Calculated properties

## ordered Mg₀.₇₅Cd₀.₂₅ (space group P6₃/mmc, hexagonal)
OFR2 results
V/N: 20.8 Å³/atom

## YbAgGe (space group P-62m, hexagonal)
HSE06+D3 results
V/N: 20.1 Å³/atom
expt.: volume 19.81 Å³/atom (diffraction)